Simulation summary

AM05 gives ferroelectric lithium metatantalate a mean atomic volume of 10.6 Å³/atom. Experiment gives LiTaO3 (R3c) a volume of 10.56 Å³/atom (diffraction). PET-MAD-S 1.6 (machine-learned potential) predicts that HfZrCN (P-6m2) (4 + 4 superlattice) has a formation energy per atom of -1.40 eV atom⁻¹. HSEsol predicts that a 2D sheet of SnS2 (tin(IV) sulfide) (two layers, turned 180°, S over Sn) has a VBM depth below vacuum of 7.35 eV. DFT-PBE predicts that TiHfSi2 (P21/m) has an average DOS within approximately ±0.4 eV of the Fermi level of 0.363 states/eV per atom.